## monoclinic Sc₆Se₅ in C2/m, #12
r2SCAN results
energy of formation: -1.6 eV/atom

## tetragonal Pb₂CdS₃ in I4/mmm, #139, (110) biaxial strain, ε = +1%
LDA results
energy relative to the unstrained cell: 2.299 meV/atom
mean in-plane stress, positive in tension: 1.548 GPa

## tetragonal UAsSe in P4/nmm, #129
PBEsol results
net moment: 0.8 μB/atom
expt.: saturation moment per atom 0.43 μB (4.2 K, spontaneous moment from easy-axis magnetisation)

## Cu4CdHgBr8 in Amm2
r2SCAN results
density: 5.237 g/cm³
mean distance to the nearest neighbour: 2.473 Å
lattice constant a: 8.023 Å
lattice constant b: 8.029 Å
lattice constant c: 11.88 Å
mean distance from the Cu site to its 4 nearest neighbours: 2.450 Å

## tetragonal HfPd₆Sn in P4/mmm, #123, at the lattice parameters of HfRh₆Sn
HSE06 results
computed band gap: 0.0 eV

## cubic MnAu₂Sn in Fm-3m, #225
PET-OMat-S (machine-learned potential) results
lowest optical phonon at the zone centre (negative if imaginary): 74.00 cm⁻¹

## half-Heusler UPtSn
LDA results
energy of formation: -0.3 eV/atom

## rhombohedral Sc₄Ir₂Zn in R-3m, #166
N12 results
computed band gap: 0.0 eV

## tetragonal ZrFeNi₆ in P4/mmm, #123
HISS results
remark: doubtful
volume: 12 Å³/atom

## monoclinic PdCu₂F₅ in C2/m, #12, at the lattice parameters of PdAg₂F₅
PBEsol results
mean distance to the nearest neighbour: 1.925 Å

## SnGe2SiO8 in Cmmm
r2SCAN results
volume: 10 Å³/atom

## hexagonal LuAl₂Ga₆ in P6/mmm, #191
PBEsol results
volume: 18 Å³/atom

## orthorhombic ScCrB₄ in Cmmm, #65
LDA results
density of states within about 0.4 eV of the Fermi level: 0.250 states/eV per atom

## tetragonal Nb₃MoRu₂ in P4/mmm, #123, uniaxial strain ε = +1.5% along [001]
r2SCAN results
remark: doubtful: the k-mesh, or the interpolation on it, may be too coarse
density of states within about 0.2 eV of the Fermi level: 0.724 states/eV per atom

## SeS2 in P63/mmc
r2SCAN+D3(BJ) results
volume: 21 Å³/atom

## TiTa2Al2 in P4/mbm
r2SCAN results
energy of formation: -0.3 eV/atom